Computed values

## CuBi2CrO6 in C2/m
optB88-vdW results
mean density of states in a window of roughly ±0.2 eV centred on E_F: 0.530 states/eV per atom
spin polarization around the Fermi energy: 29.54 %
maximum local spin moment: 1.975 Bohr magnetons

## LaCu2Ga3 in P6/mmm, -0.8% equibiaxial strain in (10-10)
HSE06 hybrid DFT results
mean density of states in a window of roughly ±0.2 eV centred on E_F: 0.248 states/eV per atom
elastic strain energy: 1.156 meV/atom
mean biaxial stress (tension positive): -1.159 GPa

## Pt3Te5Se in R3
r2SCAN+D3(BJ) results
remark: doubtful
mean density of states in a window of roughly ±0.2 eV centred on E_F: 0.397 states/eV per atom

## Nb5Zn in P-62m, with the lattice vectors of Zr5Zn
r2SCAN+SOC results
mean density of states in a window of roughly ±0.2 eV centred on E_F: 1.334 states/eV per atom

## Fe3Ge in Fm-3m, +1% biaxial strain in the (110) plane
GGA-PBEsol results
mean density of states in a window of roughly ±0.2 eV centred on E_F: 0.768 states/eV per atom
mean Fermi speed: 2.741 10⁵ m/s
spin polarization around the Fermi energy: -19.96 %
maximum local spin moment: 2.574 Bohr magnetons
elastic strain energy: 2.945 meV/atom
mean biaxial stress (tension positive): 3.946 GPa
measured: unstrained Fe3Ge (Pm-3m): ordered moment = 2.2 μB (for Fe, magnetization and Mossbauer spectroscopy)

## Cd2Al in Cmmm
SG4 results
mean density of states in a window of roughly ±0.2 eV centred on E_F: 0.326 states/eV per atom

## V5Mo2 in I4/mmm
r2SCAN meta-GGA results
mean density of states in a window of roughly ±0.2 eV centred on E_F: 1.196 states/eV per atom

## MoPd4 in R-3m, +1.5% biaxial strain in the (0001) plane, other dimensions held
HSE06 hybrid DFT results
mean density of states in a window of roughly ±0.2 eV centred on E_F: 0.835 states/eV per atom
elastic strain energy: 9.805 meV/atom
mean biaxial stress (tension positive): 6.559 GPa

## InGa2AsSb2 in P3m1
vdW-DF-cx results
mean density of states in a window of roughly ±0.2 eV centred on E_F: 0.082 states/eV per atom

## TaW2MoCo2 in Fmm2, on the lattice of TaNb2MoCo2
r2SCAN meta-GGA results
mean density of states in a window of roughly ±0.2 eV centred on E_F: 0.851 states/eV per atom
intraband plasma frequency ω_p (isotropic average): 2.809 eV
ρ_0λ averaged over transport directions: 15.64 10⁻¹⁶ Ω m²

## TiP in R3m
HSE06 hybrid DFT results
mean density of states in a window of roughly ±0.2 eV centred on E_F: 0.219 states/eV per atom
mean Fermi speed: 2.853 10⁵ m/s

## InGa2Al in P4/mmm
r2SCAN meta-GGA results
mean density of states in a window of roughly ±0.2 eV centred on E_F: 0.411 states/eV per atom